- Li2Ca3Zn2As4 (P-3m1): HSE06 computed band gap 0.97 eV
- HfBi2O4Se (P4/mmm): HSE06 computed band gap 1.57 eV
- AuKO2 (Pmmm): PBE ΔEf -0.80 eV atom⁻¹
- CdAgSr2 (Fm-3m): r2SCAN volumetric mass density 5.24 g/cm3, energy relative to the most stable decomposition products 56 meV/atom, atomisation energy per atom 2.14 eV atom⁻¹, N(EF) 0.83 per eV per atom
- MnNbSb2 (P-3m1): r²SCAN+rVV10 volume 21.4 Å³/atom
- ZnLi4N2 (R-3m): HSE06 ΔEf -0.39 eV atom⁻¹
- Ag3K3As2 (I-43m): r2SCAN volume 27.4 Å³/atom [measured: Ag3K3As2 (R-3m): volume 27.64 Å³/atom (diffraction)]
- PbBiO2I (Cmcm): r²SCAN+rVV10 bulk modulus B0 49 GPa [measured: PbBiO2I (tetragonal Sillen X, I4/mmm): bulk modulus 43 GPa (powder, 300 K, high-pressure synchrotron XRD)]